Compound; Space group; System; Functional; Remark; Result; expt.
epsilon-TaN(101̄0); P6̄2m; film thickness 12.0 Å; PBEsol; -; D(E) averaged from about 0.2 eV below to about 0.2 eV above E_F 0.339 states/eV per atom; -
monoclinic TaW₃Ag; Cm; -; EAM (force field); -; min. optical phonon freq. at Γ (imag. as negative) 80.37 1/cm; -
BP; -; two-dimensional structure; r2SCANh; -; VBM depth below vacuum 5.48 eV; -
orthorhombic K₂S₃(100); Cmc2₁; film thickness 3.7 Å; PBE; -; E_surf 0.25 J m⁻²; -
hexagonal Zr₃Ti₂Si₃; P6₃/mcm; Ag substitutional on Ti, 1 in every 8 substituted; SevenNet-0 (machine-learned potential); -; substitution energy 1.74 eV; -
ZrO2; P42/nmc; (100) surface, 10.8 Å film; PBE; -; VBM depth below vacuum 6.01 eV; -
wurtzite CdTe(112̄0); -; film thickness 4.6 Å; MACE-MPA-0 (machine-learned potential); -; E_surf 0.14 J m⁻²; -
monoclinic YTh₃P₈; Pm; Cl substitutional on P (site 7 of 8), 1 in every 16 substituted; r2SCAN; -; substitution energy -2.61 eV; -
orthorhombic PtSi; Pnma; -; PET-OMat-S (machine-learned potential); -; heat of formation -0.67 eV/atom; formation enthalpy = -120 kJ/mol (298.15 K)
tetragonal TiNbO₄(100); I4̄m2; film thickness 5.9 Å; PBE; -; "mean NN distance 1.910 Å; film thickness measured between the outermost atomic centers 4.785 Å; shortest interatomic distance 1.809 Å"; -
rhombohedral MgHgTe₂; R3m; -; revTPSS; doubtful: it includes the strain energy of another functional's geometry; heat of formation -0.49 eV/atom; -
monoclinic HfSnSe₂Te₂; Pm; two-dimensional structure, 1-layer; r2SCAN; doubtful; D(E) averaged from about 0.2 eV below to about 0.2 eV above E_F 0.229 states/eV per atom; -
monoclinic In₃AsP₂; Cc; -; PBEsol; doubtful: the gap is so narrow that the bands may be inverted; electron effective mass 0.02 m_0; -
orthorhombic Ru₂PAs(010); Pmn2₁; film thickness 5.6 Å; PBEsol; -; vacuum work function 4.64 eV; -
InS; -; two-dimensional structure; r2SCAN; -; VBM depth below vacuum 6.69 eV; -
delafossite CuInO2; R-3m; (10-10) surface, 4.8 Å film; PBEsol; -; "mean NN distance 1.881 Å; film thickness measured between the outermost atomic centers 4.422 Å; shortest interatomic distance 1.723 Å"; -
monoclinic In₂Ga₂PAs₃(010); Cm; film thickness 4.1 Å; PBEsol; -; calculated direct band gap 1.760 eV; -
monoclinic YScNb₂O₈; P2; -; PBEsol; -; mean bond length at the Nb site for 4-fold coordination 1.915 Å; -
WTe2; -; sheet, under +2% of biaxial strain in its plane; PBEsol; -; VBM depth below vacuum 4.85 eV; -
orthorhombic TiVO₄; Cmmm; neutral B interstitial defect, 24 atoms per supercell; PBEsol; -; "D(E) averaged from about 0.4 eV below to about 0.4 eV above E_F 0.400 states/eV per atom; spin polarization near the Fermi level 73.09 %; total spin moment per cell 7.015 μ_B; largest single-site spin moment (m_max) 1.453 μ_B"; -
wurtzite SiGe; P63mc; (11-20) surface, 7.8 Å film, hydrogen-capped; PBEsol; -; "film thickness t between the outermost non-hydrogen atom centers 5.821 Å; smallest separation between two non-hydrogen atoms 2.388 Å"; -
monoclinic Pt₄GeSi(100); C2/m; film thickness 10.0 Å; PBEsol; -; "mean NN distance 2.410 Å; film thickness measured between the outermost atomic centers 7.760 Å; shortest interatomic distance 2.341 Å"; -
monoclinic HfSnGe₂Si₄O₁₆; C2; -; LDA; -; electron effective mass 0.81 m_0; -
monoclinic Y₂Sc₃InN₆; Cm; neutral Y vacancy (site 1 of 2), 24 atoms per supercell; PBE; -; "average outward breathing displacement of the defect's nearest neighbours 0.140 Å; largest host-atom relaxation distance 0.170 Å"; -
rhombohedral PdPtSTe; R3m; two-dimensional structure, thickness of 3 layers; r2SCAN+D3(BJ); doubtful; vacuum work function 5.74 eV; -
cubic TiNiSi(110); F4̄3m; film thickness 9.9 Å; PBE; -; E_surf 2.35 J m⁻²; -
orthorhombic TiIrO₄; Cmmm; neutral Ti vacancy, 24-site supercell, all Δμ = 0 relative to the elemental phases; PBEsol; -; defect formation energy 9.61 eV; -
orthorhombic InI(001); Cmcm; film thickness 9.4 Å; PET-OMAD-S (machine-learned potential); -; E_surf 0.18 J m⁻²; -
monoclinic InGaAlSbAs₂; C2; -; MACE-MPA-0 (machine-learned potential); -; bulk modulus B 55 GPa; -
NiRuCuAl; F-43m; Fe substituting for Ni, 1 in 8; PET-OMat-S (machine-learned potential); -; substitution energy -0.24 eV; -
PbSnSeTe; R3m; In substituting for Sn, 1 in 7; r2SCAN; -; calculated ε(lowest unoccupied) − ε(highest occupied) 0.000 eV; -
rhombohedral Ba₂N; R3̄m; -; LDA; -; "D(E) averaged from about 0.2 eV below to about 0.2 eV above E_F 0.656 states/eV per atom; ⟨v_F⟩ 3.046 10⁵ m/s"; -